Computed values

## ScYGaN3 (space group P3m1)
GGA-PBEsol results
ΘD (elastic): 547.6 K

## Mg5Cd (space group P-62m)
PET-OMAD-S (machine-learned potential) results
transverse acoustic velocity vT in polycrystalline form: 2.551 km s⁻¹
ΘD (elastic): 304.3 K

## NiAs-type zirconium monotelluride (space group P63/mmc)
GGA-PBE results
remark: doubtful
mean Fermi speed: 3.131 10⁵ m/s

## Cd2TiSnO6 (space group R3)
GGA-PBEsol results
volume per atom: 12.4 Å³ per atom

## iron (space group Fm-3m)
rSCAN results
remark: doubtful
density of states within about 0.4 eV of the Fermi energy: 1.569 states/eV per atom

## B2 rhodium aluminide (space group Pm-3m)
PET-OMAD-S (machine-learned potential) results
Voigt–Reuss–Hill shear modulus: 99.11 GPa
Hill-averaged Young's modulus: 253.3 GPa
C11: 299.4 GPa
C12: 135.8 GPa
C44: 112.7 GPa
highest Gamma-point phonon wavenumber of the calculated cell: 328.7 cm-1

## ScCu2Si2 (space group I4/mmm)
LDA results
formation energy per atom: -0.57 eV atom⁻¹

## InAl2P2As (space group P3m1)
WC results
remark: doubtful: it includes the strain energy of another functional's geometry
formation energy per atom: -0.41 eV atom⁻¹

## fluorite calcium fluoride, ε_biax = -1.5% in the (001) plane, all other strains zero
GGA-PBEsol results
mean nearest-neighbour distance: 2.326 angstrom
shortest F nearest-neighbour distance: 2.326 angstrom
maximum first-shell bond length around fluorine: 2.326 angstrom

## Hf2NbCN2 (space group P-3m1)
r²SCAN results
volume per atom: 11.6 Å³ per atom

## wurtzite zinc(II) oxide, +1% (0001) biaxial strain
GW (G0W0@PBE) results
calculated bandgap: 1.90 eV
measured: unstrained ZnO (P63mc): band gap = 3.44 eV (0 K, direct)

## CaC2-I (space group I4/mmm)
PET-OMAD-S (machine-learned potential) results
formation energy per atom: 0.07 eV atom⁻¹
measured: formation enthalpy = -59.8 kJ/mol (C11, 298 K)

## MgCaO2 (space group R-3m)
GGA-PBEsol results
calculated minimum direct band gap: 4.384 eV

## HfPdSi (space group F-43m)
r²SCAN results
lowest ω_opt(Γ) (< 0 if imaginary): 197.7 cm-1

## delta′-LiAl3
PW91 results
C44: 36.80 GPa
νH: 0.238
polycrystalline longitudinal elastic wave velocity vl: 7.197 km s⁻¹
transverse acoustic velocity vT in polycrystalline form: 4.218 km s⁻¹
ΘD (elastic): 547.6 K

## MgZnSe2 (space group R-3m), [11-20], [0001] shear strain component = +3.38%
PBEsol+U results
remark: doubtful
hole effective mass mh* harmonically averaged over directions: 0.512 mₑ

## hexagonal cadmium(II) sulfide
PBEsol on HSE06 bands+SOC results
300 K electron mobility averaged over x, y and z: 385.7 cm²/(V s)
electron mobility perpendicular to the c axis at 300 K: 394.4 cm²/(V s)
mobility of electrons parallel to the c axis at T = 300 K: 368.1 cm²/(V s)
hole mobility μh at 300 K (averaged over directions): 25.03 cm²/(V s)
hole drift mobility μp (⊥ c, T = 300 K): 27.67 cm²/(V s)
hole mobility along the c axis at 300 K: 19.75 cm²/(V s)
measured: electron mobility = 0.03 m²/(V s) (300 K, drift mobility, intrinsic), electron mobility = 265 cm²/(V s) (in the basal plane, 295 K, drift mobility, time of flight), electron mobility = 0.034 m²/(V s) (300 K, pure), hole mobility = 48 cm²/(V s) (wurtzite), hole mobility = 15 cm²/(V s) (in the basal plane, 295 K, drift mobility, time of flight), hole mobility = 0.005 m²/(V s) (300 K, pure)

## defect chalcopyrite HgAl2Te4
GGA-PBEsol results
Voigt–Reuss–Hill shear modulus: 17.39 GPa
Hill-averaged Young's modulus: 43.82 GPa
C11: 44.88 GPa
C12: 19.40 GPa
C13: 25.02 GPa

## Hf2TiTaN4 (space group I-4m2)
GGA-PBEsol results
C33: 673.0 GPa
C44: 120.9 GPa
νH: 0.263
polycrystalline longitudinal elastic wave velocity vl: 6.524 km s⁻¹
transverse acoustic velocity vT in polycrystalline form: 3.701 km s⁻¹
ΘD (elastic): 556.3 K

## PbTiSe3 (space group P4mm)
GGA-PBEsol results
volume per atom: 26.5 Å³ per atom

## VZn3 (space group Pm-3m), at 4 GPa
PET-OMAD-S (machine-learned potential) results
remark: without LO-TO splitting
highest phonon wavenumber at q = 0 (without LO–TO splitting): 289 cm-1

## SrAg2Si2 (space group I4/mmm)
LDA results
density of states within about 0.2 eV of the Fermi energy: 0.286 states/eV per atom

## rock-salt titanium mononitride, -2% uniaxial deformation along [111]
GFN1-xTB (tight binding) results
strain energy: 2.944 meV per atom
applied uniaxial stress (σ > 0 for tension): -5.513 GPa

## B3 aluminium phosphide, +1% uniaxial deformation along [111]
LAK results
strain energy: 1.093 meV per atom
applied uniaxial stress (σ > 0 for tension): 1.702 GPa